DFT results

| formula | space group | case | functional | volume [Å³/atom] | measured |
|---|---|---|---|---|---|
| K1 La1 O2 | P6_3/mmc | pressurized to 10 GPa | PET-OMat-S (machine-learned potential) | 17 | K1 La1 O2 (R-3m) at ambient pressure: volume 18.49 Å³/atom (diffraction) |
| MgInF5 | C2/c | - | MACE-MPA-0 (machine-learned potential) | 14 | - |
| Cr2 Pt2 Ta3 Ti1 | I4mm | - | MACE-MPA-0 (machine-learned potential) | 16 | - |
| Li5 Na1 Se6 | R32 | - | DFT-r2SCAN | 20 | - |
| In2 N1 P1 | R3m | - | DFT-PBEsol | 20 | - |
| C1 Cu3 S4 | I-42m | - | DFT-HSE06 | 16 | - |
| anti-CdI2-type dititanium oxide | - | under uniaxial strain of -3% in the [1-100] direction | GFN1-xTB (tight binding) | 12 | - |
| Cr1 Mn5 Ti6 | Cmmm | - | DFT-PBEsol | 13 | - |
| Sr3WO6 | Fm-3m | at 3 GPa | DFT-PBEsol | 15 | - |
| Cu1 Np1 O1 P1 | P4/nmm | - | PET-OMat-S (machine-learned potential) | 15 | volume 14.57 Å³/atom (100 K, diffraction) |
| blue gold (AuIn2) | - | (110)-plane biaxial strain: +1.5% | DFT-r2SCAN | 24 | unstrained AuIn2 (Fm-3m): volume 22.91 Å³/atom (diffraction) |
| GeCoSi | Pnma | - | DFT-r2SCAN | 13 | - |
| Al5 Nb1 Ni1 Ru5 | I-4m2 | - | HSEsol+SOC | 13 | - |
| Pu1 Rh3 | Pm-3m | (111)-plane biaxial strain: +2.4% | DFT-PBEsol | 16 | unstrained Pu1 Rh3 (Pm-3m): volume 16.11 Å³/atom (diffraction) |
| Cu1 Mn1 S2 | R-3m | - | PET-OMat-S (machine-learned potential) | 17 | - |
| Mg1 N2 Ti1 | I4_1/amd | - | DFT-r2SCAN | 10 | - |
| SnGeSi | P-3m1 | - | DFT-PBEsol | 25 | - |
| Cd1 Pb2 Sn1 Te4 | R3m | R3m-ordered, unlike-pair fraction 30% | DFT-PBEsol | 31 | - |
| Y2BiS | Fd-3m | - | PET-OMat-S (machine-learned potential) | 26 | - |
| Co2PtCu8 | C2/m | - | MACE-MPA-0 (machine-learned potential) | 12 | - |
| Nb1 W7 | P4/mmm | pressurized to 12 GPa | DFT-PBEsol | 15 | - |
| ZnWN2 | P63mc | at 20 GPa | DFT-PBEsol | 10 | - |
| C5 Ti2 W1 Zr2 | R-3m | pressurized to 8 GPa | DFT-HSE06 | 11 | - |
| Al1 As3 Ga5 N3 | P3m1 | (0001)-plane biaxial strain: -1.2% | DFT-PBEsol | 16 | - |
| ScN | P-6m2 | - | OFR2 | 12 | ScN (Fm-3m): volume 11.39 Å³/atom (diffraction) |
| K1 Na1 Se1 | Cmme | - | MACE-MPA-0 (machine-learned potential) | 35 | K1 Na1 Se1 (Pnma): volume 28.00 Å³/atom (diffraction) |
| S3 Se5 Sn4 | Pm | - | vdW-DF2 | 29 | - |
| Ba1 O6 Pb1 Ti2 | Pmm2 | - | DFT-PBEsol | 13 | - |
| Hg3 S5 Zn2 | R3m | - | MACE-MPA-0+D3(BJ) (machine-learned potential) | 23 | - |
| RhCo5Ni4 | P3m1 | - | DFT-r2SCAN | 11 | - |
| Al2 F8 Hf1 | C2/m | (010)-plane biaxial strain: -1% | DFT-HSE06 | 13 | - |
| Ti2C (dititanium carbide) | P-3m1 | - | AM05 | 13 | - |